DFT results

Ba<sub>3</sub>In<sub>2</sub>As<sub>3</sub>P (C2, #5) | r²SCAN | cell volume per atom: 32 Å^3/atom
SrAg<sub>2</sub>Te<sub>2</sub> (I4/mmm, #139) | HSE | cell volume per atom: 28 Å^3/atom
Pb<sub>3</sub>FeNb<sub>2</sub>O<sub>9</sub> (P-3m1, #164) | r²SCAN | cell volume per atom: 13 Å^3/atom
Bi<sub>2</sub>OS<sub>2</sub> (P4/nmm, #129) | HSE06+D3 | cell volume per atom: 22 Å^3/atom
MgZn<sub>7</sub>S<sub>5</sub>Se<sub>3</sub> (P3m1, #156) | GGA-PBEsol | cell volume per atom: 21 Å^3/atom
AlPtCu<sub>4</sub> (F-43m, #216) | GGA-PBEsol | cell volume per atom: 12 Å^3/atom
MoSi2-type Au<sub>2</sub>Al, -0.5% biaxial strain in the (001) plane | GGA-PBEsol | cell volume per atom: 16 Å^3/atom
Zn<sub>4</sub>BiTeSBr (I-4m2, #119) | MACE-MPA-0 (machine-learned potential) | cell volume per atom: 24 Å^3/atom
PdSe2 (Pa-3) | PET-OMAD-S (machine-learned potential) | cell volume per atom: 19 Å^3/atom; vs expt.: PdSe2 (Pbca): volume = 21.20 Å³/atom (diffraction)
CsMgZnBO<sub>3</sub>Br<sub>2</sub> (R3, #146) | SevenNet-l3i5 (machine-learned potential) | cell volume per atom: 27 Å^3/atom
MgZnCdSSe<sub>2</sub> (Cc, #9) | HSE | cell volume per atom: 25 Å^3/atom
MgTl<sub>2</sub>Se<sub>4</sub> (R-3m, #166) | rVV10 | cell volume per atom: 29 Å^3/atom
SrCaCu<sub>2</sub> (Amm2, #38) | GGA-PBEsol | cell volume per atom: 25 Å^3/atom
InAl<sub>3</sub>P<sub>2</sub>As<sub>2</sub> (R3m, #160) | GFN1-xTB (tight binding) | cell volume per atom: 23 Å^3/atom
WMoGeSi<sub>3</sub> (P4/mmm, #123) | vdW-DF-cx | cell volume per atom: 14 Å^3/atom
La2TiNbGe2 (P-4m2) | PET-OMat-S (machine-learned potential) | cell volume per atom: 24 Å^3/atom
ZrCo2P2 (P-3m1) | r²SCAN | cell volume per atom: 14 Å^3/atom
LaCuS<sub>2</sub> (P3m1, #156), at 2 GPa | PET-OMAD-S (machine-learned potential) | cell volume per atom: 21 Å^3/atom; vs expt.: LaCuS2 (P21/c) at ambient pressure: volume = 20.70 Å³/atom (diffraction)
Si<sub>3</sub>Ge<sub>2</sub>Sn (I-4m2, #119) | r2SCAN+rVV10 | cell volume per atom: 23 Å^3/atom
Sr<sub>2</sub>NiGe (R3m, #160) | GGA-PBEsol | cell volume per atom: 30 Å^3/atom
LaSi<sub>2</sub>Ge<sub>3</sub> (Imm2, #44) | GGA-PBEsol | cell volume per atom: 20 Å^3/atom
RuCu3Ni2 (P3m1) | rMS-RPBEl | cell volume per atom: 12 Å^3/atom
magnesium dioxide (Pa-3, #205), -2% biaxial strain in the (001) plane | r2SCAN+rVV10 | cell volume per atom: 9 Å^3/atom
cesium metaniobate (R3m, #160) | GGA-PBEsol | cell volume per atom: 15 Å^3/atom; vs expt.: CsNbO3 (P21/c): volume = 18.67 Å³/atom (diffraction)
Li<sub>5</sub>PTe (P4/mmm, #123) | GGA-PBEsol | cell volume per atom: 17 Å^3/atom
Mn<sub>2</sub>CoAl (F-43m, #216) | r2SCAN+rVV10 (remark: doubtful: the run may have ended in a false, metastable or unconverged electronic or spin state) | cell volume per atom: 13 Å^3/atom
w-BN (P63mc), +1.2% uniaxial strain along [1-100] | BLYP | cell volume per atom: 6 Å^3/atom; vs expt.: unstrained BN (F-43m): volume = 5.91 Å³/atom (diffraction)
magnesium carbodiimide (P6<sub>3</sub>/mmc, #194), -1.2% uniaxial strain along [1-100] | HSE | cell volume per atom: 11 Å^3/atom
β-vanadia | optB88-vdW | cell volume per atom: 12 Å^3/atom; vs expt.: V2O5 (Pmmn): volume = 12.65 Å³/atom (diffraction)
BeCd2ZnTe4 (R3m) | r²SCAN | cell volume per atom: 30 Å^3/atom
Sb<sub>3</sub>Ga<sub>2</sub>N<sub>4</sub>As (R3m, #160) | r2SCAN+SOC | cell volume per atom: 19 Å^3/atom
W<sub>2</sub>AlSi<sub>3</sub> (P4mm, #99) | GGA-PBEsol | cell volume per atom: 14 Å^3/atom